First-principles data

When C7H10O5 (P21) at ambient pressure is measured, the volume is 8.64 Å³/atom (293 K, diffraction). According to rVV10, C$_7$H$_{10}$O$_5$ in No. 4 (pressure: 2 GPa) has an average volume per atom of 7.9 Å^3/atom.
According to DD-r2SCANH, C6H10F6N2Si in P2/c (at 4 GPa) has a calculated minimum direct band gap of 7.182 eV.